Simulation summary

With DFT-PBEsol, we obtain for Sn2GeSi9 (space group Cm) a density of 3.482 g/cm³, a mean distance to the nearest neighbour of 2.392 Å, a lattice constant a of 6.897 Å, a lattice constant b of 11.95 Å, a lattice constant c of 6.906 Å and a β of the conventional cell of 109.4 °.

Calculations on a 2D slab of SnSSe (space group P3m1) (4 ML) with HSE06@PBE (remark: doubtful) yield an electron affinity of 5.39 eV.

Calculations on Ni3Pd5Ag2Cu2In4 (space group Cm) with SevenNet-0 (machine-learned potential) yield a volume of 15.7 Å³ per atom.

With PET-OMat-S (machine-learned potential), we obtain for BVS4 (space group I-4) a volume of 21.7 Å³ per atom.

Calculations on B2TaNbO8 (space group I-4m2) with MACE-MPA-0+D3(BJ) (machine-learned potential) yield a volume of 9.0 Å³ per atom.

With PBE+D3(BJ), we obtain for Pb2SnI6 (space group P-3m1) a lattice constant a of 4.528 Å and a lattice constant c of 20.93 Å.

With MACE-MPA-0 (machine-learned potential), we obtain for Sn_P in CaCd2P2 (space group P-3m1) (site fraction 1/12) a substitution energy of 1.37 eV.

With MACE-MPA-0 (machine-learned potential), we obtain for Cl_S (next to 5 Pb and 1 Sn) in Pb5SnS3Se3 (space group P1) (site fraction 1/6) a substitution energy of -0.58 eV.

Calculations on the (110) surface of MgO (space group Fm-3m) (10.5 Å film) with HSE06@PBE yield a calculated smallest direct gap of 3.623 eV. In the lab, bulk MgO (magnesia, Fm-3m) shows a band gap of 7.8 eV.

With DFT-PBE, we obtain for Sb_As^{0} in Na2Zn2AsSb (space group P4mm) (24-atom cell, chemical potentials of the pure elements) (remark: doubtful: it includes the strain energy of another functional's geometry) a formation energy of 0.44 eV.

Calculations on Li4Zn4As3P (space group P-43m) with LAK (remark: doubtful: it includes the strain energy of another functional's geometry) yield a formation energy of -0.59 eV per atom.

With PBE+D3(BJ), we obtain for tetradymite-type Sb2SeTe2 a calculated band gap of 0.00 eV. In the lab, it shows a band gap of 0.34 eV (296 K, optical transmission).

With revPBE+D3(BJ), we obtain for BaZn2As2 (010) (space group Pnma) (film 8.4 angstroms in thickness) an electron affinity of 2.79 eV.

With DFT-PBEsol, we obtain for Ge2SiN4 (space group Pm) a lattice constant a of 7.903 Å, a lattice constant b of 3.026 Å and a lattice constant c of 7.913 Å.

Calculations on In2Ga2PAs2Sb (space group Pmm2) with DFT-PBEsol yield a formation energy of -0.18 eV per atom.

With SCAN, we obtain for a sheet of BiI3 (space group P-31m) (1 layer) an electron affinity of 3.97 eV.